Simulation summary

compound & space group & system & theory & remark & result & lab value \\
\hline
CuMnF$_{4}$ & I4/mcm & double counting: following, kelvin: 600 & PBEsol+DMFT at 600 K, paramagnetic & - & PM-state E$_{gap}$ (DMFT) 6.2 eV; DMFT long-time local moment along one axis in the paramagnetic state, maximum over sites 4.9 μ_B; maximum root-mean-square z component of the instantaneous local moment in DMFT 4.93 μ_B & - \\
MnB$_{2}$O$_{4}$ & I-4 & double counting: following, kelvin: 600 & PBEsol+DMFT at 600 K with no U on the anions, paramagnetic & - & PM-state E$_{gap}$ (DMFT) 4.6 eV; DMFT long-time local moment along one axis in the paramagnetic state, maximum over sites 4.8 μ_B; maximum root-mean-square z component of the instantaneous local moment in DMFT 4.84 μ_B & - \\
CuRh$_{2}$O$_{4}$ & I4$_{1}$/amd & double counting: following, kelvin: 600 & PBEsol+DMFT at 600 K, paramagnetic & - & PM-state E$_{gap}$ (DMFT) 0.0 eV; correlation-induced mass enhancement calculated with DMFT 1.0; Sommerfeld coefficient γ per formula unit from DMFT 20.6 mJ/(mol K²); DMFT long-time local moment along one axis in the paramagnetic state, maximum over sites 0.0 μ_B; maximum root-mean-square z component of the instantaneous local moment in DMFT 1.06 μ_B & - \\
Na$_{2}$FeO$_{3}$ & C2 & double counting: following, kelvin: 600 & PBEsol+DMFT at 600 K, paramagnetic & - & PM-state E$_{gap}$ (DMFT) 1.3 eV; DMFT long-time local moment along one axis in the paramagnetic state, maximum over sites 4.6 μ_B; maximum root-mean-square z component of the instantaneous local moment in DMFT 4.65 μ_B & - \\
calcite-type CrBO$_{3}$ & - & j: 0.35, double counting: following, kelvin: 600 & PBEsol+DMFT at 600 K with J = 0.35 eV, paramagnetic & - & PM-state E$_{gap}$ (DMFT) 2.6 eV; DMFT long-time local moment along one axis in the paramagnetic state, maximum over sites 2.9 μ_B; maximum root-mean-square z component of the instantaneous local moment in DMFT 3.02 μ_B & - \\
FeBe3 & Pm-3m & j: 0.41, double counting: fixed, kelvin: 600 & PBEsol+DMFT at 600 K with J = 0.41 eV and a fixed double counting, paramagnetic & - & PM-state E$_{gap}$ (DMFT) 0.0 eV; correlation-induced mass enhancement calculated with DMFT 1.7; Sommerfeld coefficient γ per formula unit from DMFT 13.9 mJ/(mol K²); DMFT long-time local moment along one axis in the paramagnetic state, maximum over sites 0.5 μ_B; maximum root-mean-square z component of the instantaneous local moment in DMFT 1.53 μ_B & - \\
Mg3Co4Ge4 & Immm & double counting: fixed, kelvin: 600 & PBEsol+DMFT at 600 K with a fixed double counting, paramagnetic & - & PM-state E$_{gap}$ (DMFT) 0.0 eV; correlation-induced mass enhancement calculated with DMFT 1.5; Sommerfeld coefficient γ per formula unit from DMFT 30.5 mJ/(mol K²); DMFT long-time local moment along one axis in the paramagnetic state, maximum over sites 0.3 μ_B; maximum root-mean-square z component of the instantaneous local moment in DMFT 1.42 μ_B & - \\
MnRuOs & Amm2 & double counting: fixed, kelvin: 600 & PBEsol+DMFT at 600 K with a fixed double counting, paramagnetic & - & PM-state E$_{gap}$ (DMFT) 0.0 eV; correlation-induced mass enhancement calculated with DMFT 1.7; Sommerfeld coefficient γ per formula unit from DMFT 13.0 mJ/(mol K²); DMFT long-time local moment along one axis in the paramagnetic state, maximum over sites 1.0 μ_B; maximum root-mean-square z component of the instantaneous local moment in DMFT 2.40 μ_B & - \\
TbCrO$_{4}$ & I4$_{1}$/a & double counting: following, kelvin: 600 & PBEsol+DMFT at 600 K, paramagnetic & 4f levels left out; 4f moments left out & PM-state E$_{gap}$ (DMFT) 0.0 eV; DMFT long-time local moment along one axis in the paramagnetic state, maximum over sites 0.9 μ_B; maximum root-mean-square z component of the instantaneous local moment in DMFT 1.79 μ_B & - \\
LiNiH$_{2}$ & R-3m & double counting: fixed, kelvin: 600 & PBEsol+DMFT at 600 K with a fixed double counting, paramagnetic & - & PM-state E$_{gap}$ (DMFT) 0.0 eV; correlation-induced mass enhancement calculated with DMFT 1.3; Sommerfeld coefficient γ per formula unit from DMFT 2.4 mJ/(mol K²); DMFT long-time local moment along one axis in the paramagnetic state, maximum over sites 0.1 μ_B; maximum root-mean-square z component of the instantaneous local moment in DMFT 0.95 μ_B & - \\
Ni3Se4 & Fd-3m & double counting: fixed, kelvin: 600 & PBEsol+DMFT at 600 K with a fixed double counting, paramagnetic & - & PM-state E$_{gap}$ (DMFT) 0.0 eV; correlation-induced mass enhancement calculated with DMFT 1.3; Sommerfeld coefficient γ per formula unit from DMFT 15.3 mJ/(mol K²); DMFT long-time local moment along one axis in the paramagnetic state, maximum over sites 0.1 μ_B; maximum root-mean-square z component of the instantaneous local moment in DMFT 1.09 μ_B & Ni3Se4 (C2/m): band gap = 0 eV (metallic, no gap) \\
FeNiP & P-62m & double counting: fixed, kelvin: 600 & PBEsol+DMFT at 600 K with a fixed double counting, paramagnetic & - & PM-state E$_{gap}$ (DMFT) 0.0 eV; correlation-induced mass enhancement calculated with DMFT 2.1; Sommerfeld coefficient γ per formula unit from DMFT 27.2 mJ/(mol K²); DMFT long-time local moment along one axis in the paramagnetic state, maximum over sites 0.8 μ_B; maximum root-mean-square z component of the instantaneous local moment in DMFT 1.79 μ_B & - \\
ZrMn$_{4}$As$_{2}$ & P4$_{2}$/mnm & double counting: fixed, kelvin: 600 & PBEsol+DMFT at 600 K with a fixed double counting, paramagnetic & - & PM-state E$_{gap}$ (DMFT) 0.0 eV; correlation-induced mass enhancement calculated with DMFT 5.0; Sommerfeld coefficient γ per formula unit from DMFT 114.1 mJ/(mol K²); DMFT long-time local moment along one axis in the paramagnetic state, maximum over sites 2.2 μ_B; maximum root-mean-square z component of the instantaneous local moment in DMFT 2.86 μ_B & - \\
Co$_{5}$Pt & R32 & double counting: fixed, kelvin: 600 & PBEsol+DMFT at 600 K with a fixed double counting, paramagnetic & - & PM-state E$_{gap}$ (DMFT) 0.0 eV; correlation-induced mass enhancement calculated with DMFT 2.2; Sommerfeld coefficient γ per formula unit from DMFT 99.3 mJ/(mol K²); DMFT long-time local moment along one axis in the paramagnetic state, maximum over sites 0.9 μ_B; maximum root-mean-square z component of the instantaneous local moment in DMFT 1.67 μ_B & - \\
NiPd & P4/nmm & u: 4.0, double counting: fixed, kelvin: 600 & PBEsol+DMFT at 600 K with U = 4 eV and a fixed double counting, paramagnetic & - & PM-state E$_{gap}$ (DMFT) 0.0 eV; correlation-induced mass enhancement calculated with DMFT 1.5; Sommerfeld coefficient γ per formula unit from DMFT 25.1 mJ/(mol K²); DMFT long-time local moment along one axis in the paramagnetic state, maximum over sites 0.4 μ_B; maximum root-mean-square z component of the instantaneous local moment in DMFT 1.09 μ_B & - \\
Gd2Cr2C3 & C2/m & double counting: fixed, kelvin: 600 & PBEsol+DMFT at 600 K with a fixed double counting, paramagnetic & - & PM-state E$_{gap}$ (DMFT) 0.0 eV; correlation-induced mass enhancement calculated with DMFT 1.2; Sommerfeld coefficient γ per formula unit from DMFT 14.0 mJ/(mol K²); local magnetic moment at long times in dynamical mean-field theory 0.3 μ_B; DMFT instantaneous local magnetic moment 1.90 μ_B & - \\
LaCu$_{2}$O$_{4}$ & C2/c & double counting: following, kelvin: 600 & PBEsol+DMFT at 600 K, paramagnetic & - & PM-state E$_{gap}$ (DMFT) 0.0 eV; DMFT long-time local moment along one axis in the paramagnetic state, maximum over sites 0.6 μ_B; maximum root-mean-square z component of the instantaneous local moment in DMFT 0.90 μ_B & - \\
B2 MnNi & Pm-3m & - & PBEsol+DMFT at 600 K with a fixed double counting, paramagnetic & - & PM-state E$_{gap}$ (DMFT) 0.0 eV; maximum root-mean-square z component of the instantaneous local moment in DMFT 3.77 μ_B; DMFT long-time local moment along one axis in the paramagnetic state, maximum over sites 3.6 μ_B & MnNi (L1_0, P4/mmm): band gap = 0 eV (a metal, no gap) \\
Cs$_{2}$Co$_{2}$O$_{5}$ & R-3m & double counting: fixed, kelvin: 600 & PBEsol+DMFT at 600 K with no U on the anions and a fixed double counting, paramagnetic & - & PM-state E$_{gap}$ (DMFT) 0.0 eV; correlation-induced mass enhancement calculated with DMFT 1.8; Sommerfeld coefficient γ per formula unit from DMFT 54.8 mJ/(mol K²); DMFT long-time local moment along one axis in the paramagnetic state, maximum over sites 1.0 μ_B; maximum root-mean-square z component of the instantaneous local moment in DMFT 1.90 μ_B & - \\
beta-MnO2 & P42/mnm & double counting: following, kelvin: 600 & PBEsol+DMFT at 600 K, paramagnetic & - & PM-state E$_{gap}$ (DMFT) 1.6 eV; DMFT long-time local moment along one axis in the paramagnetic state, maximum over sites 2.9 μ_B; maximum root-mean-square z component of the instantaneous local moment in DMFT 3.12 μ_B & MnO2 (P42/mnm): band gap = 0.26 eV (powder) \\
LiNi$_{2}$O$_{4}$ & Fd-3m & double counting: following, kelvin: 600 & PBEsol+DMFT at 600 K, paramagnetic & - & PM-state E$_{gap}$ (DMFT) 0.0 eV; correlation-induced mass enhancement calculated with DMFT 1.7; Sommerfeld coefficient γ per formula unit from DMFT 35.1 mJ/(mol K²); DMFT long-time local moment along one axis in the paramagnetic state, maximum over sites 0.5 μ_B; maximum root-mean-square z component of the instantaneous local moment in DMFT 1.27 μ_B & - \\
TiFeCoSi & P4/nmm & double counting: fixed, kelvin: 600 & PBEsol+DMFT at 600 K with a fixed double counting, paramagnetic & - & PM-state E$_{gap}$ (DMFT) 0.0 eV; correlation-induced mass enhancement calculated with DMFT 1.7; Sommerfeld coefficient γ per formula unit from DMFT 14.7 mJ/(mol K²); DMFT long-time local moment along one axis in the paramagnetic state, maximum over sites 0.4 μ_B; maximum root-mean-square z component of the instantaneous local moment in DMFT 1.65 μ_B & - \\
NaMn$_{3}$O$_{4}$ & Pm-3m & double counting: following, kelvin: 600 & PBEsol+DMFT at 600 K, paramagnetic & - & PM-state E$_{gap}$ (DMFT) 0.0 eV; DMFT long-time local moment along one axis in the paramagnetic state, maximum over sites 4.6 μ_B; maximum root-mean-square z component of the instantaneous local moment in DMFT 4.62 μ_B & - \\
Co$_{2}$TeSe & P-6m2 & double counting: fixed, kelvin: 600 & PBEsol+DMFT at 600 K with a fixed double counting, paramagnetic & - & PM-state E$_{gap}$ (DMFT) 0.0 eV; correlation-induced mass enhancement calculated with DMFT 2.8; Sommerfeld coefficient γ per formula unit from DMFT 27.5 mJ/(mol K²); DMFT long-time local moment along one axis in the paramagnetic state, maximum over sites 0.9 μ_B; maximum root-mean-square z component of the instantaneous local moment in DMFT 1.58 μ_B & - \\